First-principles data

At the GGA-PBE level, tetragonal Zr<sub>3</sub>HfN<sub>4</sub> (P4/mmm, tetragonal) shows an atomic volume of 12.0 Å3/atom.

According to GGA-PBEsol, CsCl-type AlNi has an atomic volume of 11.7 Å3/atom. In experiments on it, the volume is 11.96 Å³/atom (diffraction).

At the PW91 level, antiperovskite MgCNi<sub>3</sub> ((001)-plane biaxial strain: -3.6%) shows an atomic volume of 10.6 Å3/atom.

At the GGA-PBE level, TiNb2Al (P4/mmm) shows an atomic volume of 17.2 Å3/atom.

At the PET-OMAD-S (machine-learned potential) level, CuAu-ordered GaInSb<sub>2</sub> (P-4m2, tetragonal) shows an atomic volume of 31.5 Å3/atom.

At the Tersoff (force field) level, 3C-SiC (F-43m, cubic) (-0.8% uniaxial strain parallel to [110]) shows an atomic volume of 10.3 Å3/atom. In experiments on unstrained SiC (F-43m), the volume is 10.35 Å³/atom (diffraction).

At the r²SCAN level, TiMoN2 (Imm2) shows an atomic volume of 9.8 Å3/atom.

According to PET-MAD-S 1.6 (machine-learned potential), NbZn2 (Fd-3m) has an atomic volume of 14.8 Å3/atom. Experimentally, NbZn2 (P63/mmc) has a volume of 15.02 Å³/atom (diffraction).

At the PET-MAD-S 1.6 (machine-learned potential) level, cubic Mo (Im-3m, cubic) (pressurized to 2.5 GPa) shows an atomic volume of 15.6 Å3/atom. As measured, Mo (Im-3m) at ambient pressure has a volume of 15.59 Å³/atom (diffraction).

At the r²SCAN level, tetragonal NbHfC<sub>2</sub> (P4/mmm, tetragonal) shows an atomic volume of 11.8 Å3/atom.

According to PET-OMat-S (machine-learned potential), tetragonal AlAgRuTa (I-4m2, tetragonal) has an atomic volume of 16.0 Å3/atom.

According to GGA-PBEsol, cubic Sn<sub>2</sub>Ge (Fm-3m, cubic) has an atomic volume of 26.9 Å3/atom.